Computed values

Mn6SnGe (P4/mmm), +1.5% uniaxial strain along [100] by DFT (PBE) (remark: not the ground state) -> lattice constant c 3.540 Å, density 8.121 g/cm³, mean distance to the nearest neighbour 2.593 Å, shortest distance from Sn to its first shell of neighbours 2.695 Å, longest distance from Sn to its first shell of neighbours 2.761 Å, mean transverse strain -0.503 %
ThRh2 (Fd-3m) by DFT (PBEsol) -> density 13.51 g/cm³, mean distance to the nearest neighbour 2.823 Å, lattice constant a 7.552 Å, mean distance from the Rh site to its 6 nearest neighbours 2.670 Å
ordered Cd0.75Hg0.25Se (R-3m, #166) by DFT-LDA -> density of states within about 0.2 eV of the Fermi level 0.418 states/eV per atom
Rb3Cl2Br (P-6m2, #187) by GW (G0W0@LDA) -> calculated smallest direct gap 6.802 eV
InPGe (P63/mmc) by PET-OMat-S (machine-learned potential) (remark: doubtful: it relaxed to a cell whose proportions differ from the given one's by over 8%) -> elastic constant C11 68.78 GPa, elastic constant C12 91.63 GPa, elastic constant C13 11.38 GPa, elastic constant C33 12.25 GPa, elastic constant C44 3.39 GPa
YBCO (YBa2Cu3O7), +2.25% shear strain between [010] and [100] by r2SCAN meta-GGA -> mean distance to the nearest neighbour 2.068 Å, shortest distance from Cu to its first shell of neighbours 1.851 Å, longest distance from Cu to its first shell of neighbours 2.274 Å
Au3Cu3Sn2 (R-3m) by PW91 -> energy of formation 0.06 eV/atom
Cd6S5Se (P3m1, #156) by LAK -> mean electron mass 0.17 m_e
TiWN (P31m, #157) by PET-MAD-S 1.6 (machine-learned potential) -> shear modulus (Hill average) 108.4 GPa, Young's modulus (Hill average) 284.3 GPa, elastic constant C11 390.4 GPa, elastic constant C12 169.4 GPa, elastic constant C13 195.4 GPa, elastic constant C33 362.1 GPa
Zn2InAl3O8 (Cm, #8) by PBEsol+D3(BJ) -> calculated band gap 2.02 eV
monoclinic potassium hexabromostannate, -1.5% equibiaxial strain in (001), other strain components zero by r2SCAN meta-GGA (remark: doubtful) -> hole mass (harmonic mean over directions) 3.149 m_e
ZnSiN2 (P3m1), at 1.5 GPa by AM05 -> volume 10.4 Å³/atom
CuSiC (F-43m, #216) by PET-OMat-S (machine-learned potential) -> volume 12.1 Å³/atom
3R-tantalum disulfide, under 2 GPa pressure by r²SCAN+D3(BJ) -> volume 18.7 Å³/atom; vs expt.: TaS2 (Fmm2) at ambient pressure: volume = 35.06 Å³/atom (diffraction)
MoSSe (P-6m2, #187) by DFT-LDA (remark: doubtful: it includes the strain energy of another functional's geometry) -> energy relative to the P3m1 order 2.667 meV/atom
ordered GaTe0.5Se0.5 (R3m, #160), ε = +2.25% along [1-100], all other strain components zero by PBE+D3(BJ) -> mean distance to the nearest neighbour 2.519 Å, shortest distance from Te to its first shell of neighbours 2.645 Å, longest distance from Te to its first shell of neighbours 2.655 Å
Al5PAs2Sb2 (Cm, #8) by DFT (PBE) -> volume 25.4 Å³/atom
ScInO3 (R32, #155), +3% equibiaxial strain in (0001), other strain components zero by DFT (PBE) -> calculated smallest direct gap 2.262 eV
lead metaniobate (R3, #146), biaxially strained by -1% in the (0001) plane by r2SCAN meta-GGA (remark: doubtful) -> mean electron mass 4.23 m_e
NaCr2O4 (Imma, #74) by MS2 (remark: not the ground state; doubtful: it includes the strain energy of another functional's geometry) -> energy of formation -2.11 eV/atom
ZrNbRu2Si2 (Pm, #6), under 2 GPa pressure by r2SCAN meta-GGA -> longest distance from Nb to its first shell of neighbours 3.401 Å, change in volume -0.881 %
cesium thallium trichloride (Fm-3m, #225), +2% uniaxial deformation along [111] by r2SCAN meta-GGA -> lattice constant a 11.19 Å, density 4.212 g/cm³, mean distance to the nearest neighbour 2.906 Å, shortest distance from Cl to its first shell of neighbours 2.608 Å, longest distance from Cl to its first shell of neighbours 2.608 Å, mean transverse strain -0.827 %
Mg4VN4 (P-43m, #215), AFM, alternating (001) planes by DFT (PBEsol) -> net moment 0.00 μB/atom
GaAlN2 (Cm) by r2SCAN meta-GGA -> calculated band gap 3.23 eV